DFT results

formula & symmetry & system & experimental value & theory & remark & result \\
\hline
Hf$_{3}$Ta$_{3}$Al$_{6}$C$_{10}$ (hafnium tantalum aluminum carbide) & P$\bar{3}$m1 & - & - & GGA-PBEsol & - & enthalpy of formation -0.46 eV/atom \\
SbP (antimony monophosphide) & - & two-dimensional (2D) nanosheet, biaxial strain ε$_{∥}$ = +4.5% & - & GGA-PBE & doubtful & ionization energy 4.54 eV \\
Ca-Ti-Fe compound CaTiFe$_{4}$ & F$\bar{4}$3m & - & - & rev-vdW-DF2 & doubtful: it includes the strain energy of another functional's geometry & enthalpy of formation 0.02 eV/atom \\
AlInGa2O6 & R3 & on the lattice of ScInGa2O6 & - & HSE & - & theoretical E$_{gap}$ 3.70 eV \\
KLaSn$_{2}$O$_{6}$ (potassium lanthanum tin oxide) & I$\bar{4}$2m & - & - & PBE+D3 & doubtful & directionally averaged hole effective mass (harmonic mean) 1.427 m₀ \\
Al$_{2}$InGa$_{3}$As$_{6}$ (aluminum indium gallium arsenide) & P31m & biaxial ε$_{∥}$ = +1.6%, (0001) plane & - & GGA-PBEsol & - & lattice parameter a 7.110 Å; lattice parameter c 6.615 Å; mass density 4.745 g/cc; mean nearest-neighbour (NN) spacing 2.480 Å; d$_{min}$(As–first shell) 2.456 Å; longest As bond length in the first coordination shell 2.633 Å \\
SnO$_{2}$ (tin(IV) oxide) & P3$_{2}$21 & - & SnO2 (P42/mnm): band gap = 3.6 eV (n-type) & HSEsol & - & theoretical min. direct gap 3.336 eV \\
L10 CuNi & - & [100] axis strained uniaxially by +1% & - & GGA-PBE & doubtful & D(E) averaged from about 0.2 eV below to about 0.2 eV above E$_{F}$ 1.256 states/eV per atom \\
ZnPbO$_{2}$ (zinc lead oxide) & - & two-dimensional (2D) nanosheet & - & MACE-MPA-0 (machine-learned potential) & without LO-TO splitting & maximum zone-center phonon frequency (no LO-TO splitting) 447 cm⁻¹ \\
MnFe2 & P-3m1 & -3% biaxial strain in the (0001) plane & - & GGA-PBE & - & lowest q = 0 optical phonon frequency ν$_{opt}$ (minus sign if imaginary) 126.8 cm⁻¹ \\
HfZr3O8 & Pm & +1.2% biaxial strain in the (001) plane & - & LDA & doubtful & m$_{e}$* 1.67 m₀ \\
BiSbO$_{3}$ & R$\bar{3}$ & - & - & GGA-PBEsol & - & average volume per atom 15.5 Å3/atom \\
ordered Sn$_{0.25}$Ge$_{0.25}$Si$_{0.5}$O$_{2}$ & Pmmm & - & - & MACE-MPA-0 (machine-learned potential) & - & average volume per atom 9.6 Å3/atom \\
GePb$_{2}$C$_{2}$ & R3m & at 3 GPa & - & rVV10 & - & average volume per atom 21.2 Å3/atom \\
RbKS$_{3}$ (rubidium potassium sulfide) & Cmc2$_{1}$ & [001] axis strained uniaxially by +3% & - & PET-OMat-S (machine-learned potential) & - & average volume per atom 30.6 Å3/atom \\
AuInI$_{4}$ (gold indium iodide) & P$\bar{3}$m1 & - & - & PBE+D3(BJ) & - & average volume per atom 33.4 Å3/atom \\
Cd$_{2}$SnZnO$_{4}$ (cadmium tin zinc oxide) & Amm2 & at 8 GPa & - & PBE+D3(BJ) & - & average volume per atom 12.8 Å3/atom \\
FeNbAs$_{2}$Cl$_{2}$ & P$\bar{6}$m2 & ferromagnetic & - & r²SCAN & - & magnetization M 0.36 Bohr magnetons per atom \\
MgZnCl4 & P-4m2 & - & - & rev-vdW-DF2 & - & second-order elastic constant C$_{33}$ 17.44 GPa; second-order elastic constant C$_{44}$ 9.84 GPa; polycrystalline Poisson's ratio ν (Hill average) 0.290 \\
MnTa2W2Cr & C2/m & - & - & PET-OMat-S (machine-learned potential) & - & incompressibility 233 GPa \\
1T-hafnium(IV) selenide & P$\bar{3}$m1 & - & band gap = 1.1 eV & PBEsol0 & - & theoretical E$_{gap}$ 1.60 eV \\
Cu-Cd compound CuCd & Pm$\bar{3}$m & - & - & r²SCAN & - & average volume per atom 15.6 Å3/atom \\
ordered In$_{0.5}$Ga$_{0.25}$Al$_{0.25}$N & I$\bar{4}$ & +3% (001) biaxial strain, out-of-plane dimension fixed & - & PBE0@PBE & - & theoretical min. direct gap 2.234 eV \\
NiAs-type MoN & P63/mmc & +2.25% biaxial strain in the (11-20) plane & unstrained MoN (P63mc): volume = 10.01 Å³/atom (diffraction) & r²SCAN & - & average volume per atom 10.3 Å3/atom \\
wurtzite cadmium(II) selenide & - & biaxial ε$_{∥}$ = +0.8%, (0001) plane & unstrained CdSe (P63mc): volume = 28.05 Å³/atom (diffraction) & PW91 & - & average volume per atom 29.5 Å3/atom \\
ZrMoSe3Te & P3m1 & -0.8% biaxial strain in the (0001) plane & - & rev-vdW-DF2 & - & average volume per atom 23.3 Å3/atom \\
Fe-Co-Pt compound Fe$_{6}$CoPt & P4/mmm & biaxial ε$_{∥}$ = +2%, (001) plane & - & PET-OMat-S (machine-learned potential) & - & average volume per atom 12.5 Å3/atom \\
Mn-Pt-Pd-Ni compound MnPtPdNi & Pmmm & under +3.6% shear between [001] and [100] & - & LDA & - & magnetization M 1.05 Bohr magnetons per atom \\
GeYSb$_{3}$Te$_{7}$ & P3m1 & - & - & HSEsol & - & theoretical min. direct gap 0.637 eV \\
Pt4Ni2Ge2Si & Amm2 & - & - & PET-OMat-S (machine-learned potential) & - & incompressibility 172 GPa \\
W$_{2}$NbCN$_{2}$ & Cm & ordered, space group Cm, 44% unlike pairs & - & r²SCAN & - & average volume per atom 11.2 Å3/atom \\
W$_{2}$MoSe$_{6}$ (tungsten molybdenum selenide) & - & two-dimensional (2D) nanosheet, same cell size and shape as W$_{2}$MoS$_{6}$ & - & GLLB-SC & - & directionally averaged hole effective mass (harmonic mean) 0.592 m₀ \\